Computed values

| Formula | Symmetry | Case | Theory | Remark | Result | experiment |
|---|---|---|---|---|---|---|
| CsCoO2 | C2/c | transition: Néel | r²SCAN linear response | - | θ_CW (linear response) -626 K; energy width of the spin-wave dispersion from a linear-response (LR) calculation 124 meV; spin-wave speed c from linear-response exchange parameters 44.3 km/s | - |
| AlO(OH) | Cmc21 | - | r2SCAN meta-GGA | - | crystal density 3.11 g/cm^3; atomization energy per atom 5.39 eV/atom | AlO(OH) (phase not stated): density = 3.01 g/cm³ |
| 9R-CsCoF3 | - | - | a test of r²SCAN+U's magnetic order (no splitting calculated) | - | average altermagnetic spin splitting (HSE06) 0.000 eV | - |
| BaZn2(PO4)2 | P321 | - | DFT-LDA | - | E_form -2.6 eV/atom | - |
| quadruple perovskite YCu3Mn4O12 | - | - | r2SCAN meta-GGA | - | maximum magnetic moment on an individual atom 2.71 μB; saturation magnetic polarisation J_s 0.62 T; spin polarization ratio at the Fermi energy (absolute value) 100 % | saturation moment per atom = 0.47 μB (distorted perovskite, NaMn7O12 type, 4.2 K, magnetisation isotherms) |
| ScZrSiP | Cmcm | - | r2SCAN meta-GGA | - | bulk modulus 117 GPa | - |
| Tl2PbCdSe4 | C2 | compare: mixture | DFT-LDA | - | volume in the local-density approximation 25.32 Å³ per atom; E_f (LDA) -0.326 eV/atom | - |
| TlTaO3 | Pm-3m | - | r²SCANh | - | theoretical band gap 1.5 eV | - |
| MnB2 | R-3m | - | r2SCAN meta-GGA | - | magnetic moment per atom 0.0 μB/atom | MnB2 (AlB2 type, P6/mmm): saturation moment per atom = 0.0833 μB (bulk magnetic measurements) |
| Na2Mn2O5 | P-1 | - | r²SCAN+U | - | E_form -1.9 eV/atom | - |
| Sc3UN4 | I4/mmm | - | r2SCAN meta-GGA | - | cell volume per atom 12 Å³ per atom | - |
| MnPt2Cu | P4/mmm | - | r2SCAN meta-GGA | - | cell volume per atom 14 Å³ per atom | - |
| Sr14(O2)15 | P-1 | - | G0W0 with the Bethe-Salpeter equation (from r²SCAN) | - | theoretical optical gap E_opt from G_0W_0 plus the Bethe-Salpeter equation 0.65 eV; E_b (lowest singlet exciton, G0W0 QP levels) 1.61 eV | - |
| ScIr3Si2 | Imma | no spin | r2SCAN meta-GGA | - | theoretical band gap 0.0 eV | - |
| ilmenite-type silver metaantimonate | - | - | DD-RSH-CAM with spin-orbit coupling | - | theoretical lowest direct band-to-band transition energy minus band gap in DD-RSH-CAM 0.03 eV | - |
| CsSn | I41/a | - | HSE06 hybrid DFT | - | theoretical smallest direct band-gap energy E_g,dir 1.36 eV | - |
| YBiCl6 | P-6 | - | r2SCAN meta-GGA | - | theoretical band gap 3.6 eV | - |
| Tl2Pt3S4 | C2/m | - | r²SCAN+rVV10 | - | E_form -0.4 eV/atom | - |
| LaAu2 | P6/mmm | - | r2SCAN meta-GGA | - | rigidity modulus 16 GPa; modulus of elasticity in tension 44 GPa | - |
| FeGe3O8 | Cmmm | - | r²SCAN+U | - | maximum magnetic moment on an individual atom 1.78 μB; saturation magnetic polarisation J_s 0.00 T; energy change from FM to the most stable non-FM ordering -5 meV per magnetic atom | - |
| K2Cu2Cd(CN)6 | C2/m | - | GGA-PBEsol | - | magnetic moment per atom 0.0 μB/atom | - |
| K2Cr3SbO8 | P21/c | - | HSE06 hybrid DFT | - | HSE06 band gap reduction on ferromagnetic spin alignment 0.63 eV; HSE06 band gap E_g for ferromagnetic ordering 3.08 eV | - |
| Gd2Sc2OsCl4 | Cc | - | r2SCAN meta-GGA | - | E_form -1.7 eV/atom | - |
| AgCoF5 | C2/c | - | r2SCAN meta-GGA | - | crystal density 4.53 g/cm^3; energy relative to competing phases 0 meV atom⁻¹; atomization energy per atom 3.52 eV/atom | - |
| Ca3LaFe4O12 | Cm | - | r2SCAN meta-GGA | - | E_form -2.4 eV/atom | - |
| VFeBC | Cmcm | - | r2SCAN meta-GGA | - | energy relative to competing phases 67 meV atom⁻¹; DOS at the Fermi level 0.36 per eV per atom | - |
| NaAgPdBr6 | R3 | - | r²SCAN+rVV10 | - | E_form -0.6 eV/atom | - |
| SmErCl6 | P-3 | - | r2SCAN meta-GGA | - | crystal density 4.53 g/cm^3; energy relative to competing phases 29 meV atom⁻¹ | - |
| TlCr3O8 | C2/m | - | r2SCAN meta-GGA | - | crystal density 4.45 g/cm^3; atomization energy per atom 4.82 eV/atom | - |
| AgNiFeF6 | P4/nmm | - | r²SCAN+U | - | maximum magnetic moment on an individual atom 4.03 μB; saturation magnetic polarisation J_s 0.00 T; energy change from FM to the most stable non-FM ordering -114 meV per magnetic atom | - |
| Tb2Rh3Si | R-3m | - | r2SCAN meta-GGA | 4f levels left out | theoretical band gap 0.0 eV | - |
| MgCd3 | R-3m | - | r2SCAN meta-GGA | - | cell volume per atom 22 Å³ per atom | MgCd3 (P63/mmc): volume = 21.22 Å³/atom (diffraction) |